First-principles data

formula & symmetry & theory & volume [Å³/atom] & lab value \\
\hline
Ta2Mo5 & I4/mmm, tetragonal & EAM (force field) & 16.2 & - \\
InGa2As3 & C2221, orthorhombic & HSE06 & 24.7 & - \\
LaZn2As2 & P-3m1, trigonal & r²SCAN & 22.0 & - \\
CuBiS2 & R-3m, rhombohedral & r²SCAN & 27.2 & CuBiS2 (Pnma): volume 21.81 Å³/atom (diffraction) \\